{"formula": "Ru12Al2Ga", "sg": "I4/m, #87", "xc": "PET-OMat-S (machine-learned potential)", "average volume per atom [Å³/atom]": 13.9}
{"formula": "hexagonal Y2O3", "sg": "P-3m1, #164", "case": "point defect Se_O (6-fold site), on 1 of 27 sublattice sites", "xc": "hybrid DFT (HSE06)", "computed maximum gap around the Fermi energy [eV]": 4.931, "computed E_gap (HOMO-LUMO) [eV]": 4.931, "experiment": "undoped Y2O3 (Ia-3): band gap 5.5 eV"}
{"formula": "Sc2PAs", "sg": "P63/mmc, #194", "case": "(11-20) face, 9.4 Å slab", "xc": "DFT (r2SCAN)", "mean nearest-neighbour (NN) spacing [Å]": 2.608, "distance between the top and bottom atomic planes of the slab [Å]": 7.772, "closest atom–atom distance [Å]": 2.559}
{"formula": "wurtzite-stannite Cu2MnSiSe4", "case": "point defect Ga_Si, on 1 of 4 sublattice sites", "xc": "DFT (r2SCAN)", "a-axis lattice constant [Å]": 7.903, "unit-cell edge length b [Å]": 6.774, "unit-cell parameter c [Å]": 6.519, "mean distance between the dopant and its 4 nearest neighbours [Å]": 2.408, "relative variation of the volume per atom [%]": 0.591}
{"formula": "ScMnSi", "sg": "P4/nmm, #129", "case": "(1 0 0) face, 9.4 Å slab", "xc": "mBEEF", "magnetic moment per atom [Bohr magnetons per atom]": 0.98}
{"formula": "NaSc15C12", "sg": "R3", "xc": "DFT (PBEsol)", "computed maximum gap around the Fermi energy [eV]": 0.275, "computed E_gap (HOMO-LUMO) [eV]": 0.000}
{"formula": "Ca2BiSb", "sg": "R3m, #160", "case": "neutral point defect V_Ca (site 2 of 2), 32-atom supercell", "xc": "DFT (r2SCAN)", "average outward displacement of the defect's nearest neighbors [Å]": -0.022, "maximum change in position of a host atom [Å]": 0.232}
{"formula": "cubic Laves phase YbAl2", "case": "point defect Si_Al, on 1 of 16 sublattice sites", "xc": "DFT (r2SCAN)", "remark": "doubtful", "electronic density of states near the Fermi level (within about 0.4 eV) [states/eV per atom]": 3.108}
{"formula": "MgGeO3", "sg": "P21/m", "case": "sheet, 1 layer", "xc": "mTASK", "computed lowest direct band-gap energy E_dir [eV]": 6.312, "experiment": "bulk MgGeO3 (Pbca): optical gap 5.68 eV (polycrystal, 295 K, diffuse reflectance)"}
{"formula": "HfGeO4", "sg": "C2/c, #15", "case": "neutral point defect O_i, vs. pure elements, 24 atoms/cell", "xc": "DFT (PBEsol)", "remark": "doubtful: it relaxed to a cell whose proportions differ from the given one's by over 8%", "defect formation enthalpy ΔHf [eV]": 2.10}
{"formula": "Cd2Zn2Se3Te", "sg": "Cm", "case": "Br substituting for Se (site 1 of 6), 1 in 12", "xc": "PET-OMat-S (machine-learned potential)", "ΔE_sub [eV]": 0.33}
{"formula": "Li4CuNBr2", "sg": "Immm, #71", "case": "(1 0 0) face, 7.3 Å slab", "xc": "hybrid DFT (HSE06)", "valence band maximum below the vacuum level [eV]": 4.25}
{"formula": "Ga3Al2P2Sb3", "sg": "Cm, #8", "xc": "PET-OMat-S (machine-learned potential)", "isotropic shear modulus μ (Hill approximation) [GPa]": 34.28, "Young's modulus (Voigt–Reuss–Hill average) [GPa]": 85.43, "Voigt-Reuss-Hill Poisson ratio ν_VRH": 0.246, "estimated Vickers hardness (empirical correlation) [GPa]": 5.176, "polycrystalline P-wave velocity [km/s]": 4.797, "S-wave velocity of the polycrystalline material [km/s]": 2.783}
{"formula": "Ba8GaFe3Se4", "sg": "Cm, #8", "xc": "SevenNet-l3i5 (machine-learned potential)", "remark": "doubtful: it relaxed to a cell whose proportions differ from the given one's by over 8%", "average volume per atom [Å³/atom]": 40.4}
{"formula": "Mg2CuAs2O8", "sg": "P-1, #2", "case": "(0 0 1) face, 18.6 Å slab", "xc": "hybrid DFT (HSE06)", "valence band maximum below the vacuum level [eV]": 8.80}
{"formula": "Au8Ag3", "sg": "C2/m", "case": "(100) surface, 4.4 Å film", "xc": "PET-OMat-S (machine-learned potential)", "surface energy σ [J/m²]": 0.90}
{"formula": "Nb5W2", "sg": "I4/mmm", "xc": "DFT (PBEsol)", "average volume per atom [Å³/atom]": 16.9}
{"formula": "MoSn3S4Te4", "sg": "Cm, #8", "case": "point defect Se_Te (4-fold site), on 1 of 8 sublattice sites", "xc": "DFT (PBEsol)", "ΔE_sub [eV]": -0.38}
{"formula": "Cd4ZnS5", "sg": "Imm2", "case": "(100) surface, 8.1 Å film", "xc": "DFT (PBEsol)", "CBM depth below vacuum [eV]": 4.23}
{"formula": "Pb2CdSSe2", "sg": "Imm2, #44", "xc": "r2SCAN+SOC", "remark": "doubtful", "harmonic mean of the directional hole effective masses [mₑ]": 0.302}
{"formula": "NiAs-type MgSe", "xc": "DFT (r2SCAN)", "a-axis lattice constant [Å]": 3.846, "unit-cell parameter c [Å]": 6.416}
{"formula": "TaPd2Cu", "sg": "I4/mmm, #139", "xc": "optB88-vdW", "electronic density of states near the Fermi level (within about 0.4 eV) [states/eV per atom]": 0.545}
{"formula": "AuNi5Se8", "sg": "I-4m2, #119", "xc": "r2SCAN+SOC", "electronic density of states near the Fermi level (within about 0.4 eV) [states/eV per atom]": 0.595}
{"formula": "Sc3In3Ga2N8", "sg": "C2/m, #12", "case": "point defect S_N (site 5 of 5), on 1 of 24 sublattice sites", "xc": "r2SCAN+D3(BJ)-ATM", "ΔE_sub [eV]": 1.36}